[r²SCAN+D3(BJ)] S₄Se₂VZr₂ in Cm: theoretical density = 4.419 g/cm^3, mean nearest-neighbor separation = 2.493 Å, a-axis length = 18.68 Å, b lattice parameter = 3.579 Å, lattice parameter c = 5.839 Å, conventional-cell β = 90.08 deg
[M06-HF] C6H6N2O4S in Cc, at 3 GPa: calculated energy band gap = 9.11 eV
[PBEsol] Mn₂NiPdSb₂ in R3m, -1% biaxial strain in the (0001) plane: density of states within about 0.2 eV of the Fermi energy = 0.255 states/eV per atom, DOS spin polarization near EF = 82.61 %, maximum site-projected spin moment = 3.756 Bohr magnetons, strain energy = 2.017 meV per atom, average in-plane stress (σxx + σyy)/2 (tensile > 0) = -1.830 GPa
[HISS] C₁₀H₁₆N₂O₂ in P1̄, at 1 GPa: calculated minimum direct band gap = 4.509 eV
[PET-OMat-S (machine-learned potential)] Pd5Ag2S in I4mm: lowest Γ-point phonon frequency excluding acoustic modes (imaginary reported as negative) = 53.64 cm^-1
[r2SCAN] SnGe2SeTe2 in Cm, -1.5% uniaxial strain along [010]: a-axis length = 18.67 Å, b lattice parameter = 4.140 Å, lattice parameter c = 4.445 Å, theoretical density = 5.856 g/cm^3, mean nearest-neighbor separation = 2.743 Å, shortest Ge–neighbor distance in the first coordination shell = 2.634 Å
[MS2] Cu4SnO5 in I4/m: calculated energy band gap = 0.00 eV
[PET-OMat-S (machine-learned potential)] Mg₂Mo₄NiRh₅ in I4/mmm, -2% biaxial strain in the (001) plane: atomic volume = 14.4 Å³ per atom
[r²SCAN+D3(BJ)-ATM] Nb3W5 in Im-3m: density of states within about 0.2 eV of the Fermi energy = 0.450 states/eV per atom
[vdW-DF3-opt1] Ru3CoAl4 in I4/mmm, +1.5% biaxial strain in the (110) plane, other dimensions held: calculated energy band gap = 0.00 eV
[LDA] In₂La₂MgZn in Cmme: density of states within about 0.4 eV of the Fermi energy = 0.966 states/eV per atom
[HSE06] Cl₆InPbSc in P312: atomic volume = 33.1 Å³ per atom
[HSE06] SbGaN2 in P-3m1, on the lattice of AlGaN2: calculated energy band gap = 0.00 eV
[r2SCAN] barium tin oxide (BaSnO₃) in Pm3̄m, at 12 GPa: Poisson's ratio (Hill) = 0.259, longitudinal sound velocity vl (polycrystalline) = 7.048 km s⁻¹, isotropic aggregate VS = 4.018 km s⁻¹, Debye temperature from elastic wave velocities = 561.8 K; vs experiment: BaSnO3 (Pm-3m) at ambient pressure: longitudinal speed of sound 6373 m/s (ceramic, 95% dense, ultrasonic pulse-echo), transverse speed of sound 3.814 km/s (polycrystal, 95% dense, ultrasonic pulse-echo), Debye temperature 522 K (polycrystal, 95% dense, from elastic constants, ultrasonic pulse-echo sound speeds); BaSnO3 (cubic, Pm-3m) at ambient pressure: Poisson's ratio 0.22 (ceramic)
[HSE06] BeGeLiNaSe₄ in I4̄, -1% uniaxial strain along [001]: a-axis length = 6.234 Å, lattice parameter c = 9.481 Å, theoretical density = 3.852 g/cm^3, mean nearest-neighbor separation = 2.385 Å, shortest Se–neighbor distance in the first coordination shell = 2.248 Å, d_max from Se to its first coordination shell = 2.833 Å
[r2SCAN] C₃CsMnN₃ in Fm3̄m, -1.5% uniaxial strain along [111]: density of states within about 0.4 eV of the Fermi energy = 0.212 states/eV per atom, DOS spin polarization near EF = -100 %, maximum site-projected spin moment = 1.488 Bohr magnetons
[HISS] Br₂H₂Si in C2/c, at 2 GPa: calculated energy band gap = 6.54 eV
[PBEsol] Al₄InP₂Sb₃ in Imm2: electron effective mass m* = 0.39 m_0
[GFN1-xTB (tight binding)] TaW₇ in C2/m, -0.8% uniaxial strain along [100]: strain energy = 1.835 meV per atom, σ_uniaxial (tensile > 0) = -4.449 GPa
[PET-OMat-S (machine-learned potential)] Ru₂Si₄Zr₃ in C2/m: shear modulus (VRH average) = 73.37 GPa, Young's modulus (Voigt–Reuss–Hill average) = 190.2 GPa, Poisson's ratio (Hill) = 0.296, longitudinal sound velocity vl (polycrystalline) = 6.214 km s⁻¹, isotropic aggregate VS = 3.345 km s⁻¹, Debye temperature from elastic wave velocities = 436.3 K
[r²SCAN+SOC] AgAl₄NiRh₂ in Amm2, at 10 GPa: atomic volume = 12.9 Å³ per atom
[PBEsol] AlC₃Ge₂NSi in Pm: E_f = -0.15 eV per atom
[HSE06] AgBi₂In₂La in P3̄m1: density of states within about 0.2 eV of the Fermi energy = 0.488 states/eV per atom
[DD-RSH-CAM] Na₂PdS₂ in Cmc2₁: calculated energy band gap = 2.56 eV
[N12] Ga2Al3P5 in Cm, +0.75% uniaxial strain along [100]: median energy of optical excitations = 4.758 eV
[HSE06] N₂Sc₄Te₃ in Pnma, -1.5% uniaxial strain along [100]: a-axis length = 6.718 Å, b lattice parameter = 11.23 Å, lattice parameter c = 10.67 Å, theoretical density = 4.873 g/cm^3, mean nearest-neighbor separation = 2.339 Å, shortest Sc–neighbor distance in the first coordination shell = 2.009 Å
[r²SCAN+D3(BJ)-ATM+SOC] C₁₀H₈Cl₂F₂N₂Pt in P1̄, at 1.5 GPa: electron effective mass m* = 2.03 m_0
[LDA] CoMgMnPt in F4̄3m, on the lattice of MgMnRhPt: density of states within about 0.2 eV of the Fermi energy = 0.604 states/eV per atom, mean carrier speed at the Fermi energy = 2.157 10⁵ m/s, DOS spin polarization near EF = 23.28 %, maximum site-projected spin moment = 3.033 Bohr magnetons
[r²SCAN-L] BaAg2PbSi in I4mm: E_f = -0.24 eV per atom
[r2SCAN] lithium tetrachlorogallate (LiGaCl₄) in I4̄: calculated minimum direct band gap = 5.434 eV
[r2SCAN] BaNb5O8 in P4/m, +1.5% biaxial strain in the (001) plane, other dimensions held: mean nearest-neighbor separation = 2.143 Å, shortest O–neighbor distance in the first coordination shell = 2.062 Å, d_max from O to its first coordination shell = 2.201 Å
[PBEsol] GeMn₄Si₃Sr₂ in Amm2, at 4 GPa: a-axis length = 5.579 Å, b lattice parameter = 5.577 Å, lattice parameter c = 10.60 Å, theoretical density = 5.559 g/cm^3, mean nearest-neighbor separation = 2.487 Å, shortest Si–neighbor distance in the first coordination shell = 2.324 Å